First-principles data

cryolite-type K3YF6 (space group P21/c, No. 14) / revPBE+D3 / lattice parameter along the a axis: 6.403 Å / b: 6.653 Å / length of lattice vector c: 11.104 Å / crystallographic angle β: 124.54 °; vs experimental value: a = 6.338, b = 6.543 Å (single crystal, single-crystal X-ray diffraction, on the paper's own axes)
Na2Ti3O7 (space group P21/m, No. 11) / r2SCANh / lattice parameter along the a axis: 8.534 Å / b: 3.775 Å / length of lattice vector c: 9.111 Å / crystallographic angle β: 101.73 °
vacancy-ordered double perovskite Rb2SnBr6 / DFT-HSE06 / lattice parameter along the a axis: 10.956 Å; vs experimental value: a = 10.6 Å (J1_1 (K2PtCl6 type), diffraction)
paraelectric RbH2PO4 (space group I-42d, No. 122) / LAK / lattice parameter along the a axis: 7.505 Å / length of lattice vector c: 7.233 Å; vs experimental value: a = 7.607, c = 7.299 Å (neutron diffraction)